formula & space group & system & lab value & theory & result \\
\hline
hexagonal Ti$_2$ZnAl$_3$ & P6$_3$/mmc & in the Sc$_2$ZnAl$_3$ lattice & - & WC & DOS near E$_F$ (about ±0.4 eV) 0.737 states/eV per atom \\
Sr2CuSi & R3m & - & - & HSE06 & DOS near E$_F$ (about ±0.2 eV) 0.537 states/eV per atom \\
Ta2O5 & Pmmn & at 5 GPa & Ta2O5 (Pmmm) at ambient pressure: volume = 12.73 Å³/atom (diffraction) & BEEF-vdW & volume per atom 13.9 A^3/atom \\
cubic perovskite CaNbO3 & Pm-3m & - & - & r²SCAN & formation enthalpy -2.97 eV per atom \\
orthorhombic Cs$_2$AuAs & Cmcm & under biaxial strain of +1.5% in the (001) plane & - & DD-RSH-CAM & calculated band gap 1.83 eV \\
rhombohedral ordered Zn$_{0.4}$Cd$_{0.6}$S$_{0.6}$Te$_{0.4}$ & R3m & - & - & PET-OMat-S (machine-learned potential) & bulk modulus B 46 GPa \\
tetragonal Rb$_2$HfClBr$_5$ & I4mm & - & - & PBEsol & formation enthalpy -1.82 eV per atom \\
monoclinic ordered Rb$_{0.25}$K$_{0.5}$Na$_{0.25}$Br & P2/m & - & - & PBEsol & direction-averaged hole mass m$_h$ (harmonic mean) 1.208 m₀; shear modulus (VRH average) 8.20 GPa; polycrystalline Young's modulus (Hill) 21.01 GPa; Poisson's ratio (Voigt–Reuss–Hill average) 0.281; v$_L$ (polycrystal) 2.963 km s⁻¹ \\